formula & symmetry & case & experiment & method & remark & result \\
\hline
ZrS2 & P21/m & (100) surface, 9.6 Å film & bulk ZrS2 (1T octahedral layered, P-3m1): band gap 1.68 eV & HISS & - & theoretical band gap 2.35 eV \\
PtAuGa2 & Pmc21 & - & - & WC & doubtful: it includes the strain energy of another functional's geometry & formation energy -0.43 eV per atom \\
Br4Cl4Cu2In3Tl & Amm2 & - & - & DFT-r2SCAN & - & theoretical band gap 0.00 eV \\
V4Co4SiGe3 & P-43m & - & - & SevenNet-l3i5 (machine-learned potential) & - & transverse speed of sound in a polycrystal 2.087 km/s; elastic Debye temperature 292.9 K \\